Simulation summary

Y2Mn2CSi2 (C2/m) (spins ferromagnetic) was studied in GGA-PBEsol, where its formation energy equals -0.71 eV atom⁻¹.
Within GGA-PBEsol, Mo$_3$W$_5$ (Im-3m) is found to have a formation energy of 0.00 eV atom⁻¹.
Within MACE-MPA-0 (machine-learned potential), Nb$_4$Ta$_3$Mo$_2$ (P-3m1) is found to have a formation energy of -0.04 eV atom⁻¹.
Zn2SnPbAs4 (Ama2) was studied in MS-PBEl (remark: doubtful: it includes the strain energy of another functional's geometry), where its formation energy equals -0.08 eV atom⁻¹.
AlB$_5$N$_3$As$_3$ (Amm2) was studied in SCAN (remark: doubtful: it includes the strain energy of another functional's geometry), where its formation energy equals 0.03 eV atom⁻¹.
Within r²SCAN, CsRbOsO$_4$ (C2) is found to have a formation energy of -1.46 eV atom⁻¹.
Within r²SCAN, Cu3AsS4 (Pmn21) is found to have a formation energy of -0.30 eV atom⁻¹. In the lab, Cu3AsS4 (Pmn21) shows a formation enthalpy of -172.2 kJ/mol (powder, 298 K, EMF).
ZnInPTe (R3m) was studied in r²SCAN, where its formation energy equals -0.46 eV atom⁻¹.
Within BLYP, CsBaP (F-43m) is found to have a formation energy of -0.79 eV atom⁻¹.
In$_5$GaP$_5$As (P3m1) was studied in PET-OMAD-S (machine-learned potential), where its formation energy equals -0.21 eV atom⁻¹.
Within PET-OMAD-S (machine-learned potential), Mo$_2$Ru$_3$ (P3m1) is found to have a formation energy of 0.09 eV atom⁻¹.
CdZn$_2$HgTe$_4$ (I-4) was studied in HSE, where its formation energy equals -0.52 eV atom⁻¹.
Within optB88-vdW, CoCu$_6$ (R-3) (remark: doubtful: it includes the strain energy of another functional's geometry) is found to have a formation energy of 0.09 eV atom⁻¹.
NbIrSi (Pnma) was studied in rev-vdW-DF2 (remark: doubtful: it includes the strain energy of another functional's geometry), where its formation energy equals -0.80 eV atom⁻¹.
Within WC, CaIn$_2$Sb (P4/mmm) is found to have a formation energy of -0.48 eV atom⁻¹.
Within GGA-PBEsol, Cu2CoGaSe4 (I-42m) is found to have a formation energy of -0.27 eV atom⁻¹.
Ba2AlBiO6 (Fm-3m) was studied in r2SCAN+rVV10, where its formation energy equals -2.58 eV atom⁻¹.
CO$_2$ (carbon dioxide) (Pnma) (initial space group Pna21) was studied in r2SCAN+D3(BJ), where its formation energy equals -1.40 eV atom⁻¹.
Within LDA, NbWMoSe$_6$ (P3m1) is found to have a formation energy of -0.73 eV atom⁻¹.
Within PET-OMat-S (machine-learned potential), CoFe4Ni3 (C2) is found to have a formation energy of 0.00 eV atom⁻¹.
Within HSE, Ba2EuSb2 (P-3m1) is found to have a formation energy of -1.16 eV atom⁻¹.
Within RPA@r2SCAN, HfZrRh$_4$ (F-43m) is found to have a formation energy of -0.58 eV atom⁻¹.
Within LDA, K$_2$TiN$_2$ (P-3m1) is found to have a formation energy of -0.76 eV atom⁻¹.
Ti$_2$SnS$_4$Te$_2$ (Cm) was studied in rVV10, where its formation energy equals -0.83 eV atom⁻¹.